First-principles data

formula, symmetry, system, theory, remark, result, experiment
TiWCu, "P4/nmm, tetragonal", "(110) biaxial strain, ε = +2.4%", r2SCAN, -, strain normal to the (110) plane -1.847 %, -
Cs₂TeF₄Cl₂, "I4/mmm, tetragonal", -, r2SCAN, -, mean electronic relative permittivity 2.309; long-wavelength refractive index (mean over directions) 1.520; birefringence (extraordinary less ordinary index) 0.157, -
LiO, P-6m2, +3% shear strain between [0001] and [11-20], optB88-vdW, -, computed smallest direct gap 2.495 eV, "unstrained LiO (P63/mmc): optical gap = 3.0 eV (powder, 295 K, UV/Vis diffuse reflectance)"
Zr4S5Se3, Pm, -, rVV10, -, lattice constant a 6.485 Å; lattice constant b 3.748 Å; lattice constant c 12.00 Å; density 4.339 g/cm³; mean distance to the nearest neighbour 2.613 Å; β of the conventional cell 90.35 °, -
Ti₄TaCo₃, "P4/mmm, tetragonal", "ε = +1.6% along [110], all other strain components zero", r2SCAN, without LO-TO splitting, highest zone-center phonon 317 cm⁻¹, -
CaAgTeI, "R3̄m, rhombohedral", -, PET-OMat-S+D3(BJ) (machine-learned potential), -, lowest optical phonon at the zone centre (negative if imaginary) 22.23 cm⁻¹, -
PtAl₅, "P3̄m1, trigonal", -, HSE06, -, formation energy -0.3 eV per atom, -
SrCaCuGa, "Amm2, orthorhombic", -, PBEsol, without LO-TO splitting, highest zone-center phonon 201 cm⁻¹, -
ordered Hg₀.₇₅Zn₀.₂₅Te, "Pm, monoclinic", -, HISS, -, computed band gap 0.8 eV, -
NbSnS₂Se₂, "P3̄m1, trigonal", -, HSE06+D3(BJ), without LO-TO splitting, highest zone-center phonon 383 cm⁻¹, -
tellurium trioxide, "R3̄c, rhombohedral", "(101̄0) biaxial strain, ε = +1.6%", PET-MAD-S 1.6 (machine-learned potential), -, volume 12 Å³ per atom, unstrained TeO3 (R-3c): volume = 11.27 Å³/atom (diffraction)
Zr₄InC₂S, "P6̄m2, hexagonal", -, PBEsol, -, formation energy -1.2 eV per atom, -
Zr₃AgZn₂, "P4/mmm, tetragonal", "(001) biaxial strain, ε = -0.8%", PET-MAD-S 1.6 (machine-learned potential), -, lowest optical phonon at the zone centre (negative if imaginary) 82.07 cm⁻¹, -
In₂B₂PSbAs₂, "Pm, monoclinic", -, HSE06, doubtful: it relaxed to a cell whose proportions differ from the given one's by over 8%, formation energy 0.2 eV per atom, -
YSc2InN, P4/mmm, +0.75% uniaxial strain along [110], PET-OMAD-S (machine-learned potential), without LO-TO splitting, highest zone-center phonon 479 cm⁻¹, -
ordered Cd₀.₂Hg₀.₈Se, "Imm2, orthorhombic", -, Stillinger-Weber (force field), without LO-TO splitting, highest zone-center phonon 239 cm⁻¹, -
B4PAs2Sb, R3m, -, HSE06, -, lowest optical phonon at the zone centre (negative if imaginary) 95.71 cm⁻¹, -
MgLa₂TiO₆, "R3̄, rhombohedral", -, HSE06, -, computed smallest direct gap 5.047 eV, -
TiTaNb2N4, P4mm, on the lattice of HfTaNb2N4, r2SCAN+SOC, -, density of states within about 0.2 eV of the Fermi level 0.457 states/eV per atom, -
MgTaCu₂, "Pmmm, orthorhombic", -, r2SCAN, -, formation energy 0.1 eV per atom, -
LaGa6Zn, P4/mmm, -, HSE06, -, density of states within about 0.2 eV of the Fermi level 0.274 states/eV per atom, -
beta-ditantalum nitride, -, -, WC, -, density of states within about 0.2 eV of the Fermi level 0.338 states/eV per atom, -
Sr2AgZn, P4/mmm, -, HSE06, doubtful, mean Fermi velocity 5.399 10⁵ m/s, -
CdGa₄Bi₄Te, "R3m, rhombohedral", -, PBEsol, -, volume 32 Å³ per atom, -